| crystal | symmetry | case | functional | remark | result | lab value |
|---|---|---|---|---|---|---|
| Na2RbPS4 | I-42m | - | LDA | - | volume per atom 24.0 Å^3/atom | - |
| BeHgZn2S4 | R3m | - | MACE-MPA-0 (machine-learned potential) | - | arithmetic mean of the Voigt and Reuss shear moduli 27.27 GPa; Hill Young's modulus E_H 71.94 GPa; C11 101.6 GPa; C12 44.21 GPa; C13 42.78 GPa; C33 139.6 GPa | - |
| WMoTeS2Se | Pm | - | r2SCAN+rVV10 | - | average distance between S and its 3 nearest neighbours 2.416 Å; average distance between Te and its 3 nearest neighbours 2.711 Å | - |
| TiPtSSe3 | Pm | - | HSE06+D3(BJ) | - | volume per atom 19.4 Å^3/atom | - |
| ordered FeAl1.5Ga0.5 | C2 | +0.5% biaxial strain in the (001) plane | r2SCAN | - | softest optical mode frequency at q = 0 (negative if unstable) 113.3 cm-1 | - |
| SnPbAuBr7 | P1 | - | PBEsol | - | calculated VBM–CBM gap 0.96 eV | - |
| IrRh4Al5 | P4/m | - | MACE-MPA-0 (machine-learned potential) | - | K_0 213 GPa | - |
| HPbSeCl | C2/m | +3% biaxial strain in the (001) plane | r2SCAN+rVV10 | - | cell parameter a 11.39 Å; lattice parameter b 4.412 Å; unit cell dimension c 8.678 Å; density 5.430 g/cm^3; average distance from each atom to its closest neighbor 2.116 Å; shortest bond length from Pb to its first coordination sphere 2.763 Å | - |
| ordered MgS0.25Se0.75 | Pm-3m | - | PET-OMAD-S (machine-learned potential) | - | lattice thermal conductivity at 300 K, averaged over x, y and z 8.820 W m⁻¹ K⁻¹; average lattice thermal conductivity of the isotopically pure crystal at 300 K 8.989 W m⁻¹ K⁻¹ | - |
| CuTaO3 | C2/m | - | HSE06 | - | ΔE_f -2.20 eV/atom | - |
| ZrTi3N2 | Imma | at 8 GPa | PBEsol | - | volume per atom 12.5 Å^3/atom | - |
| ordered In0.2Al0.8P | I-4 | - | r2SCAN | - | directionally averaged hole effective mass (harmonic mean) 0.344 m_e; arithmetic mean of the Voigt and Reuss shear moduli 48.32 GPa; Hill Young's modulus E_H 122.2 GPa; C11 140.7 GPa; C12 53.63 GPa | - |
| wurtzite cadmium monosulfide | P63mc | - | PBEsol | - | calculated VBM–CBM gap 1.09 eV | band gap 2.4 eV (295 K) |
| ZrGeO4 | I41/a | +0.8% biaxial strain in the (100) plane | HSE06 | without LO-TO splitting | highest Γ-point phonon frequency 801 cm-1 | unstrained ZrGeO4 (I41/a): highest zone-centre phonon 802 cm⁻¹ (powder, Raman spectroscopy) |
| MgZnGeS4 | I-4 | - | r2SCAN | - | average electron effective mass 0.33 m_e | - |
| ZrPtCoAl | F-43m | - | vdW-DF2 | not the ground state; without LO-TO splitting | highest Γ-point phonon frequency 224 cm-1 | - |
| Ca2PbBr6 | C2/m | - | HSE06 | - | calculated VBM–CBM gap 4.31 eV | - |
| CaBeZn2S4 | P3m1 | - | HSE06 | - | density 3.065 g/cm^3; average distance from each atom to its closest neighbor 2.299 Å; cell parameter a 3.843 Å; unit cell dimension c 13.05 Å; mean Ca-site bond distance (CN = 4) 2.624 Å | - |
| CsBrF2 | R-3m | - | PBEsol | - | static dielectric constant ε_0 7.9 | - |
| SrGeCl | R-3m | - | r2SCAN | - | volume per atom 28.6 Å^3/atom | - |
| BaCu2P4 | I4/mmm | - | r2SCAN | - | ρ_ab (phonon-limited, 300 K) 71.24 micro-ohm cm; c-axis ρ_e-ph at 300 K 97.47 micro-ohm cm; electron-phonon coupling constant λ 0.594; mean free path l_e of conduction electrons at 300 K 8.626 nm | - |
| ordered Ta0.5Nb0.5 | Fd-3m | - | PBEsol | - | volume per atom 17.6 Å^3/atom | - |
| Sr6SiGeO2 | Imm2 | - | r2SCAN | - | average electron effective mass 0.14 m_e | - |
| platinous sulfide | P42/m | +1.5% biaxial strain in the (001) plane | r2SCAN | - | softest optical mode frequency at q = 0 (negative if unstable) 77.70 cm-1 | - |